{"formula": "Co3Bi2P2", "sg": "No. 12", "xc": "MACE-MPA-0 (machine-learned potential)", "volume [Å³ per atom]": 16.9}
{"formula": "chalcopyrite copper indium disulfide", "xc": "PET-MAD-S 1.6 (machine-learned potential)", "volume [Å³ per atom]": 21.2, "experiment": "volume 21.04 Å³/atom (diffraction)"}
{"formula": "Sr2SnTiO6", "sg": "No. 123", "xc": "PBE", "volume [Å³ per atom]": 13.0}
{"formula": "beta-Ta", "sg": "P42/mnm", "case": "+0.5% biaxial strain in the (001) plane", "xc": "SevenNet-0 (machine-learned potential)", "volume [Å³ per atom]": 18.8, "experiment": "unstrained Ta (P-421m): volume 18.44 Å³/atom (295 K, diffraction)"}